* cadmium zinc selenide Cd3ZnSe4 in P-43m, in the Cd3ZnS4 lattice: LDA hole mass (harmonic mean over directions) 0.173 m_e
* rubidium thallium indium chloride RbTlIn2Cl4 in P2/m: GGA-PBEsol (remark: doubtful) electron effective mass 0.38 electron masses
* niobium tin molybdenum selenide Nb2SnMoSe8 in Pmm2: r²SCAN+D3(BJ) density 6.239 g/cm³, mean distance to the nearest neighbour 2.587 Å, lattice constant a 3.455 Å, lattice constant b 12.75 Å, lattice constant c 6.237 Å, mean distance from the Sn site to its 6 nearest neighbours 2.728 Å
* barium strontium hafnium oxide BaSrHf2O6 in P4/mmm: GGA-PBEsol (remark: without LO-TO splitting) highest zone-center phonon 783 cm⁻¹
* Sr2Pt3LiAs4 in P-4m2: HSE (remark: without LO-TO splitting) highest zone-center phonon 383 cm⁻¹
* AgLiRb2Br2Cl2 in Pmm2: GGA-PBEsol hole mass (harmonic mean over directions) 1.016 m_e, median energy of the optical transitions 8.466 eV
* Pb4SSe3 in P4/mmm: LDA (remark: doubtful: the gap is so narrow that the bands may be crossed or inverted) calculated band gap 0.06 eV
* strontium magnesium phosphide Sr3Mg2P4 in C2/m, +2% biaxial strain parallel to (100), zero out-of-plane strain: vdW-DF2 energy relative to the unstrained cell 6.751 meV/atom, mean in-plane stress, positive in tension 2.048 GPa
* Ca-Rh-Pt compound Ca2Rh3Pt in R-3m, P = 7.5 GPa: r²SCAN-L calculated band gap 0.00 eV
* C5Cl3MnO5Sn in P21/c, (001)-plane biaxial strain: -2%: r²SCAN+rVV10 lattice constant a 13.52 Å, lattice constant b 12.67 Å, lattice constant c 12.94 Å, density 2.542 g/cm³, mean distance to the nearest neighbour 1.506 Å, shortest distance from Mn to its first shell of neighbours 1.817 Å; vs experiment: C5Cl3MnO5Sn (P21/c): a = 14.1, b = 13.38, c = 13.27 Å (crystal structure determination, on the paper's own axes)
* B5AlN4P2 in R3: GGA-PBEsol electron effective mass 0.79 electron masses
* platinum germanide Pt7Ge in Fm-3m: LAK density of states within about 0.2 eV of the Fermi level 1.046 states/eV per atom
* Fe-Co-Ga compound Fe5CoGa2 in Pbam: GGA-PBEsol volume 11.6 Å³ per atom
* strontium mercury germanide Sr2HgGe in Pm-3m: LDA (VWN) (remark: doubtful: it includes the strain energy of another functional's geometry) energy relative to the Fm-3m order 45.12 meV/atom
* V2LiNaSe3S in C2/m, (001)-plane biaxial strain: -1.5%: r²SCAN hole mass (harmonic mean over directions) 1.151 m_e, energy relative to the unstrained cell 3.921 meV/atom, mean in-plane stress, positive in tension -2.493 GPa
* ZnTi2N MAX phase, (0001)-plane biaxial strain: +1%: CHGNet 0.3.0 (machine-learned potential) volume 13.3 Å³ per atom
* Ba2KO6I in R-3: r²SCAN (remark: doubtful: the cell's symmetry or starting geometry may have kept it from a lower structure) hole mass (harmonic mean over directions) 2.610 m_e
* Al3VC2P2 in P-3m1, on the lattice of Ti3VC2P2: HSE calculated band gap 0.00 eV
* V8CrMo3 in C2/m: GGA-PBEsol volume 13.4 Å³ per atom
* Zn2Si2PSb2As in C2: GGA-PBEsol hole mass (harmonic mean over directions) 0.130 m_e
* Mn-Fe-Ni-Ga compound MnFeNi4Ga2 in P4/mmm: LDA volume 11.0 Å³ per atom
* Al5N3PAs in Imm2: HSE calculated band gap 0.53 eV
* GaAs3Sb4Se4Te8 in Pm: HSE06+D3(BJ) (remark: doubtful: it includes the strain energy of another functional's geometry) formation energy -0.11 eV per atom
* W2ZnLa2Ba2O12 in R-3: r²SCAN electron effective mass 2.31 electron masses
* V-Ni-Al compound VNi2Al in P4/mmm, (001)-plane biaxial strain: +2%: r²SCAN lowest optical phonon at the zone centre (negative if imaginary) 170.5 cm⁻¹
* Be2STe in I-42d: r²SCAN volume 18.2 Å³ per atom
* chalcopyrite silver aluminum telluride, (100)-plane biaxial strain: +3%: HSEsol calculated band gap 1.86 eV; vs experiment: unstrained AgAlTe2 (I-42d): band gap = 2.27 eV
* Mg-Ga compound MgGa in C2/m, under uniaxial strain of -0.8% in the [001] direction: LAK density of states within about 0.2 eV of the Fermi level 0.336 states/eV per atom, mean Fermi velocity 11.67 10⁵ m/s
* V2WS2Se4 in P3m1, FM: SCAN+rVV10 largest spin moment on one atom 1.112 μB
* NiAs-type barium oxide, (10-10)-plane biaxial strain: -2%: HSE calculated smallest direct gap 3.802 eV, energy relative to the unstrained cell 7.526 meV/atom, mean in-plane stress, positive in tension -2.878 GPa; vs experiment: unstrained BaO (NaCl type, Fm-3m): smallest direct gap = 3.98 eV (single crystal, 2 K, direct gap at X point)
* C4H5N3O2 in P1, under uniaxial strain of +3% in the [100] direction: rVV10 hole mass (harmonic mean over directions) 1.417 m_e
* NbSeS in P-3m1, P-3m1 site ordering, fraction of unlike pairs = 12%: r²SCAN+D3(BJ) density of states within about 0.4 eV of the Fermi level 0.521 states/eV per atom, energy relative to the P-3m1 order with 25% unlike pairs -0.151 meV/atom